- P [Pa-3]: r2SCAN+rVV10 optical transition energy (median) 3.930 eV
- W2Mo2STe7 [P3m1]: r2SCAN+rVV10 theoretical E_g (direct) 0.356 eV
- Nb3ZnIn2 [P4/mmm]: LDA enthalpy of formation -0.04 eV atom⁻¹
- La4AgAuPb4 [Cm]: PBEsol enthalpy of formation -0.59 eV atom⁻¹
- SrO2 [Pa-3]: HSE06 theoretical band gap 5.22 eV
- Sr2Ta2O7 [Cmc2_1], +1% biaxial strain in the (001) plane: HSE06 theoretical band gap 4.34 eV [experiment: unstrained Sr2Ta2O7 (Cmcm): band gap 4.6 eV]
- 4H-SnS2: r2SCAN+rVV10 theoretical E_g (direct) 1.852 eV [experiment: SnS2 (CdI2 type (C6), P-3m1): smallest direct gap 2.88 eV (direct transition, optical absorption)]
- ZrTaCrC [P-6m2]: PBEsol enthalpy of formation -0.07 eV atom⁻¹
- Ni3Cd [I4/mmm], on the lattice of Ni3Zn: BEEF-vdW magnetic moment per atom 0.20 μB/atom
- Au3AsO6 [Cmmm]: SevenNet-l3i5 (machine-learned potential) (remark: without LO-TO splitting) highest-frequency Γ mode without LO–TO splitting 579 cm^-1
- Ba2Sr2Zn [I4/mmm], +0.75% uniaxial strain along [100]: r²SCAN average volume per atom 48.9 Å³/atom
- rhombohedral GaF3: GW (G₀W₀@PBEsol) theoretical E_g (direct) 9.030 eV [experiment: band gap 9.8 eV]